LDA predicts that powellite (CaMoO$_{4}$) (under biaxial strain of +2% in the (110) plane) has a strain-induced change in total energy of 4.176 meV per atom and a ⟨σ$_{∥}$⟩ (tension positive) of 2.758 GPa.
Experiment gives MgCu2SiSe4 (Pmn21) a volume of 21.98 Å³/atom (293 K, diffraction). vdW-DF3-opt1 predicts that MgCu$_{2}$SiSe$_{4}$ in Pmn2$_{1}$ has a volume per atom of 21.8 Å^3/atom.
PBEsol predicts that La$_{2}$AsTe in R-3m (under biaxial strain of +1% in the (11-20) plane) has a volume per atom of 30.9 Å^3/atom.
Experimentally, unstrained CdTe (F-43m) has a volume of 34.01 Å³/atom (diffraction). HSE06 predicts that CdTe (+1.6% axial strain in the [110] direction) has a volume per atom of 35.5 Å^3/atom.
When CuInS2 (chalcopyrite, I-42d) is measured, the band gap is 1.53 eV. HSE06 gives CuInS$_{2}$ in C2/m a calculated band-gap energy of 2.14 eV.
PBEsol gives Mg$_{2}$HgZnS$_{4}$ in R3m (remark: doubtful) a static dielectric constant of 9.9.
SCAN gives Zr$_{4}$C$_{5}$ in I4/m (remark: doubtful: it includes the strain energy of another functional's geometry) a heat of formation of -0.15 eV per atom.
HSE06 predicts that KMgSbCl$_{6}$ in P312 has a calculated band-gap energy of 4.29 eV.
HSE06 gives Cu$_{3}$AsSe$_{4}$ in I-42m (+0.8% axial strain in the [001] direction) a volume per atom of 21.7 Å^3/atom.
AM05 gives CsRbV$_{2}$N$_{4}$ in F-43m (+2% uniaxial deformation along [110], cell otherwise fixed) a strain-induced change in total energy of 3.537 meV per atom and a uniaxial stress σ (positive in tension) of 3.303 GPa.
HSE06 predicts that Mg$_{2}$ZnCdSn$_{2}$O$_{8}$ in Imm2 has a calculated lowest direct band-gap energy E$_{dir}$ of 3.486 eV.
PBEsol predicts that Ti$_{2}$IrAl$_{5}$ in C222 has a bulk resistivity at room temperature of 50.4 micro-ohm cm.
PET-OMat-S+D3(BJ) (machine-learned potential) predicts that Ba2CaV2O8 in R-3m (remark: without LO-TO splitting) has a highest optical phonon frequency at Γ of 918 1/cm.
r²SCAN predicts that KMgRhH$_{6}$ in F-43m (remark: doubtful: two programs disagree under PBEsol) has an orientationally averaged effective hole mass (harmonic average) of 2.326 m_e.
PET-OMat-S (machine-learned potential) gives Ag$_{2}$ScGe in P4/mmm a second-order elastic constant C$_{44}$ of 25.14 GPa, a polycrystalline Poisson's ratio ν (Hill average) of 0.373, a polycrystalline longitudinal sound velocity of 3.837 km s⁻¹, a transverse elastic wave velocity in the polycrystal of 1.729 km s⁻¹ and a θ$_{D}$ from the mean sound velocity of 218.6 K.
PBEsol gives TiAg$_{5}$ in P-62m a bulk resistivity × MFP, basal plane of 10.93 10⁻¹⁶ Ω m², a ρ$_{0}$ × λ (∥ c) of 11.38 10⁻¹⁶ Ω m², a polycrystalline Poisson's ratio ν (Hill average) of 0.345, a polycrystalline longitudinal sound velocity of 4.330 km s⁻¹, a transverse elastic wave velocity in the polycrystal of 2.108 km s⁻¹ and a θ$_{D}$ from the mean sound velocity of 277.1 K.